When InGa2P3 (Imm2, #44) is calculated with r²SCAN, the atomic volume is 22.0 Å³ per atom. When SnGe4Si (Imm2, #44) (at 4.5 GPa) is calculated with MACE-MPA-0 (machine-learned potential) (remark: without LO-TO splitting), the highest Γ-point phonon frequency is 366 cm-1. We ran r2SCAN+D4 on SrMg2P2O8 (R-3) (remark: without LO-TO splitting) and found that its highest Γ-point phonon frequency is 1194 cm-1. We ran GGA-PBEsol on In2SnGeTe4 (P2/m, #10) and found that its E_form is -0.22 eV atom⁻¹. When CuZn2GaTe4 (I-42m, #121) ((100) biaxial strain, ε = -1.6%) is calculated with Hartree-Fock, the atomic volume is 31.2 Å³ per atom. We ran HSE06+BSE on La2GeMoO8 (I-4, #82) (remark: doubtful) and found that its binding energy E_b of the lowest-energy direct exciton is 0.957 eV and its refractive index n at 589 nm with electron-hole interaction is 2.111. When HfNbCAl (P6_3mc, #186) is calculated with HISS, the computed band gap E_g is 0.00 eV. When Sr2InO4 (I4/mmm) is calculated with v2-sregTM, the computed band gap E_g is 0.00 eV. When Y6BiO12 (R-3, #148) is calculated with HSE, the E_form is -3.05 eV atom⁻¹. We ran HSE on KLiZnSe2 (I-4m2, #119) and found that its computed min. direct gap is 2.935 eV. We ran GGA-PBEsol on CdZn3S2Te2 (R3m, #160) and found that its bulk modulus B is 55 GPa. When NiAu4In (P4/mmm, #123) is calculated with r²SCAN, the computed band gap E_g is 0.00 eV. When CsCoO2 (P4/nmm, #129) is calculated with r2SCAN+SOC (remark: not the ground state), the electron effective mass m* is 3.58 m_e. We ran DFT-LDA on Mg4ZnSe5 (R3m, #160) (uniaxial strain ∥ [1-100]: +3%, transverse dimensions constant) and found that its computed band gap E_g is 1.58 eV. We ran r²SCAN on Mg2HfZn3 (P4/mmm, #123) and found that its density of states N(E) averaged over approximately E_F ± 0.2 eV is 0.358 states/eV per atom, its free-carrier plasma energy averaged over all directions is 4.813 eV, its unscreened plasma energy in the basal plane is 5.155 eV, its ħω_p,c is 4.042 eV, its direction-averaged ρλ is 15.30 10⁻¹⁶ Ω m² and its ab-plane ρ × λ is 13.75 10⁻¹⁶ Ω m². We ran GGA-PBEsol on Sr2IrRhIn4 (Amm2) and found that its density of states N(E) averaged over approximately E_F ± 0.2 eV is 0.498 states/eV per atom, its isotropic shear modulus μ (Hill approximation) is 25.77 GPa, its Young's modulus E in the Hill approximation is 67.91 GPa, its Voigt-Reuss-Hill Poisson ratio ν_VRH is 0.318, its longitudinal wave speed c_L in a polycrystal is 3.419 km s⁻¹ and its isotropic aggregate V_S is 1.767 km s⁻¹. When Rh4AgLi (Pmmm, #47) ([010], [001] shear strain component = +1.2%) is calculated with HSE, the density of states N(E) averaged over approximately E_F ± 0.2 eV is 0.653 states/eV per atom, the total energy per atom referenced to zero strain is 0.593 meV atom⁻¹ and the τ_shear is 1.127 GPa. When Cd3ZnO4 (Cmmm, #65) is calculated with GGA-PBEsol (remark: without LO-TO splitting), the highest Γ-point phonon frequency is 479 cm-1. When SbTeSe (C2/m, #12) is calculated with PET-OMAD-S (machine-learned potential), the atomic volume is 28.3 Å³ per atom. We ran GGA-PBEsol on InAlO3 (R-3, #148) and found that its θ_D^el is 592.4 K. We ran PET-OMat-S (machine-learned potential) on AgTaSe3 (Cmcm, #63) and found that its E_form is -0.49 eV atom⁻¹. In the lab, unstrained ThNF (R-3m) shows a band gap of 3.0 eV (approximate experimental value). When thorium nitride fluoride (R-3m, #166) (+2.25% equibiaxial strain in (0001), other strain components zero) is calculated with DD-RSH-CAM, the computed band gap E_g is 4.26 eV. When La2Al3Ge (Pmm2, #25) is calculated with HSE, the atomic volume is 24.4 Å³ per atom. When CuBS2 (I-42d) is calculated with r²SCAN, the elastic stiffness constant C44 is 87.51 GPa, the max. Γ phonon freq. (computed cell) is 653.9 cm-1, the Voigt-Reuss-Hill Poisson ratio ν_VRH is 0.263, the longitudinal wave speed c_L in a polycrystal is 7.247 km s⁻¹, the isotropic aggregate V_S is 4.112 km s⁻¹ and the θ_D^el is 564.1 K.